DFT results

3R-NbSe2 (R3m), 2D sheet, 2 layers by PBE => E_vac − E_F 5.54 eV; vs lab value: NbSe2 (P63/mmc): work function = 5.9 eV
monoclinic NbTi3CN3 (Cm), (010) face, 7.5 Å film by WC => theoretical bandgap 0.00 eV
rhombohedral GaInN2 (R3m) by PBE0 => theoretical HOMO-LUMO gap 1.774 eV
α-Ga2O3, (0001) face, 9.0 Å film by HSE06@PBE => electron affinity (EA) 3.61 eV; vs lab value: Ga2O3 (C2/m): electron affinity = 4 eV
Na12Zn2SeS7 (P3m1) by r2SCAN => D_calc 2.488 g/cm³, mean NN distance 2.600 angstrom, unit-cell edge length a 8.902 angstrom, c 6.905 angstrom, average nearest-neighbor distance for selenium atoms 2.492 angstrom, average nearest-neighbor distance for sulfur atoms 2.357 angstrom
rhombohedral AgRbC2N2 (R-3) by PET-OMat-S (machine-learned potential) => G_Hill 3.51 GPa, Hill-averaged Young's modulus 9.45 GPa, single-crystal elastic constant C11 11.87 GPa, single-crystal elastic constant C12 4.67 GPa, single-crystal elastic constant C13 11.55 GPa, single-crystal elastic constant C33 37.36 GPa
tetragonal AlCrMo (I4mm), (110) face, 10.8 Å film by PBE (remark: doubtful) => density of states within about 0.2 eV of the Fermi energy 0.838 states/eV per atom
CsNaK2Cl4 (Amm2) by PBEsol => average electron effective mass 0.45 m_0
tetragonal ScLiO2 (P41212) by rSCAN (remark: doubtful: it includes the strain energy of another functional's geometry) => heat of formation -3.11 eV atom⁻¹
3R-MoSe2 (R3m), 2D sheet, 1 layer by PET-OMat-S+D3(BJ) (machine-learned potential) => cleavage energy E_cl 0.54 J m-2
cubic RuGe (Pm-3m), Au atom occupying a Ru lattice site, 1 in 16 by PBEsol (remark: doubtful) => substitution energy 1.96 eV
monoclinic In3P2As (Cm) by LAK => directionally averaged hole effective mass (harmonic mean) 0.228 m_0